Comparing methods with experiment: lattice constant a

### LuPd3B (Pm-3m)
| source | value | notes |
|---|---|---|
| GGA-PBEsol | 4.229 Å | calculated |
| experiment | 4.09 Å | diffraction |

### KAlO2 (Fd-3m)
| source | value | notes |
|---|---|---|
| GGA-PBEsol | 8.009 Å | calculated |
| GGA-PBE | 8.075 Å | calculated |
| experiment | 7.8 Å | cubic, C9 type |

### Ni2ZrAl (Fm-3m)
| source | value | notes |
|---|---|---|
| r2SCAN meta-GGA | 6.083 Å | calculated |
| PBE0 | 6.082 Å | calculated |
| DFT-LDA | 5.999 Å | calculated |
| experiment | 6.12 Å | - |

### Ba2FeSi2O7 (P-421m)
| source | value | notes |
|---|---|---|
| PBE+U | 8.409 Å | calculated |
| experiment | 8.326 Å | 300 K, powder XRD |
| experiment | 8.319 Å | 1.7 K, neutron powder diffraction |

### Tl2CdGeSe4 (I-42m)
| source | value | notes |
|---|---|---|
| HSE06 hybrid DFT | 8.154 Å | calculated |
| r2SCAN meta-GGA | 8.107 Å | calculated |
| experiment | 8.014 Å | tetragonal |

### KAg2AsO4 (I-42m)
| source | value | notes |
|---|---|---|
| GGA-PBEsol | 5.889 Å | calculated |
| r2SCAN meta-GGA | 5.936 Å | calculated |
| GGA-PBE | 5.991 Å | calculated |
| experiment | 5.903 Å | 293 K, diffraction |

### EuRu2Ge2 (I4/mmm)
| source | value | notes |
|---|---|---|
| GGA-PBE | 4.296 Å | calculated |
| experiment | 4.276 Å | CeAl2Ga2 type |

### LaNiO3 (R-3c)
| source | value | notes |
|---|---|---|
| GGA-PBE | 5.508 Å | calculated |
| r2SCAN meta-GGA | 5.43 Å | calculated |
| GGA-PBEsol | 5.412 Å | calculated |
| experiment | 5.452 Å | 295 K, X-ray powder diffraction |
| experiment | 5.457 Å | rhombohedral perovskite |
| experiment | 5.462 Å | 295 K, synchrotron powder X-ray diffraction |

### W2Co21B6 (Fm-3m)
| source | value | notes |
|---|---|---|
| GGA-PBE | 10.44 Å | calculated |
| experiment | 10.506 Å | Cr23C6 type (tau) |

### ScCoC2 (P4/nmm)
| source | value | notes |
|---|---|---|
| r2SCAN meta-GGA | 3.339 Å | calculated |
| experiment | 3.334 Å | PbFCl-type or UCoC2-type structure |

### rock-salt LuTe (Fm-3m)
| source | value | notes |
|---|---|---|
| GGA-PBEsol | 5.949 Å | calculated |
| GGA-PBE | 6.042 Å | calculated |
| experiment | 5.961 Å | diffraction |
| experiment | 5.953 Å | NaCl type, 298 K |

### alpha-Pd3Mg
| source | value | notes |
|---|---|---|
| GGA-PBE | 3.967 Å | calculated |
| r2SCAN meta-GGA | 3.926 Å | calculated |
| experiment | 3.923 Å | powder X-ray diffraction |

### scheelite-type YVO4
| source | value | notes |
|---|---|---|
| r2SCAN meta-GGA | 5.034 Å | calculated |
| GGA-PBE | 5.066 Å | calculated |
| HSE06 hybrid DFT | 5.015 Å | calculated |
| experiment | 5.032 Å | powder, synchrotron X-ray diffraction |
| experiment | 5.04 Å | powder, X-ray diffraction |

### Gd2CoAl4Ge2 (I4/mmm)
| source | value | notes |
|---|---|---|
| GGA-PBEsol | 4.103 Å | calculated |
| experiment | 4.139 Å | 295 K, powder X-ray diffraction |

### Sr2VTaO6 (I4/m)
| source | value | notes |
|---|---|---|
| PBE+U | 5.613 Å | calculated |
| experiment | 5.604 Å | synchrotron X-ray powder diffraction |

### LiYF4 (I41/a)
| source | value | notes |
|---|---|---|
| DFT-LDA | 5.063 Å | calculated |
| PBE0 | 5.173 Å | calculated |
| HSE06 hybrid DFT | 5.176 Å | calculated |
| experiment | 5.175 Å | scheelite type |
| experiment | 5.18 Å | tetragonal, single crystal |
| experiment | 5.164 Å | diffraction |
| experiment | 5.167 Å | scheelite |